formula	space group	theory	result	experiment
AgAl	Pmma	the learned potential PET-MAD, at its own relaxed structure and not DFT's	mean atomic volume of the MLFF-optimized structure 16.34 Å3/atom; E_f (MLIP energies, MLIP-relaxed geometries) 0.015 eV/atom; ML-potential decomposition energy (negative if stable, all structures relaxed with the same potential) 61 meV atom⁻¹	AgAl (R-3m): volume 17.18 Å³/atom (diffraction)
ZnAlGeN3	R-3m	r2SCAN meta-GGA	ρ 5.55 g/cm3; energy relative to the most stable decomposition products 259 meV atom⁻¹; E_coh per atom 4.39 eV/atom	-